K₂HgSnSe₄ (I-42m), ε_biax = -1.5% in the (001) plane | DFT (PBEsol) | volume per atom: 27.2 Å³/atom; vs expt.: unstrained K2HgSnSe4 (I-42m): volume = 28.27 Å³/atom (diffraction)